Experimentally, unstrained Cu (Fm-3m) has a volume of 11.49 Å³/atom (180 K, diffraction). Cu (space group Fm-3m) (+1.6% biaxial strain in the (001) plane) was studied in GGA-PBEsol, where its atomic volume equals 11.4 Å³/atom.
In experiments on Li2S (Fm-3m), the volume is 15.62 Å³/atom (diffraction). Within AM05, antifluorite Li2S (space group Fm-3m) is found to have an atomic volume of 15.4 Å³/atom.
Experimentally, BAs (F-43m) at ambient pressure has a volume of 13.63 Å³/atom (diffraction). cubic BAs (space group F-43m) (at 5 GPa) was studied in PET-OMat-S (machine-learned potential), where its atomic volume equals 13.5 Å³/atom.
Measurements on unstrained CaO (Fm-3m) find a volume of 13.94 Å³/atom (298 K, diffraction). the calcium oxide CaO (ε_[111] = +0.8%, uniaxial) was studied in GGA-PBE, where its atomic volume equals 14.2 Å³/atom.
In the lab, SrF2 (Fm-3m) at ambient pressure shows a volume of 15.54 Å³/atom (diffraction). cubic SrF2 (external pressure of 20 GPa) was studied in PET-OMAD-S (machine-learned potential), where its atomic volume equals 13.3 Å³/atom.
Within GGA-PBEsol, intermetallic CoCuAl3 (space group P3m1) is found to have an atomic volume of 13.8 Å³/atom.
Al3PSb2 (space group I-4m2) was studied in GGA-PBEsol, where its atomic volume equals 26.1 Å³/atom.
the zinc magnesium nitride ZnMg2N2 (space group P-3m1) was studied in r2SCAN meta-GGA, where its atomic volume equals 11.2 Å³/atom.
Experiment gives W (Im-3m) a volume of 15.85 Å³/atom (298 K, diffraction). W was studied in rev-vdW-DF2, where its atomic volume equals 15.9 Å³/atom.
Within GGA-PBEsol, the strontium lead fluoride SrPbF4 (space group P4/mmm) is found to have an atomic volume of 16.5 Å³/atom.
Measurements on CaSi (Cmcm) find a volume of 24.22 Å³/atom (diffraction). Within r2SCAN meta-GGA, CrB-type CaSi is found to have an atomic volume of 23.7 Å³/atom.
Experimentally, unstrained PbS (Fm-3m) has a volume of 26.15 Å³/atom (diffraction). galena (PbS) (space group Fm-3m) ((001) in-plane biaxial strain of +1.2%) was studied in PET-MAD-S 1.6 (machine-learned potential), where its atomic volume equals 27.3 Å³/atom.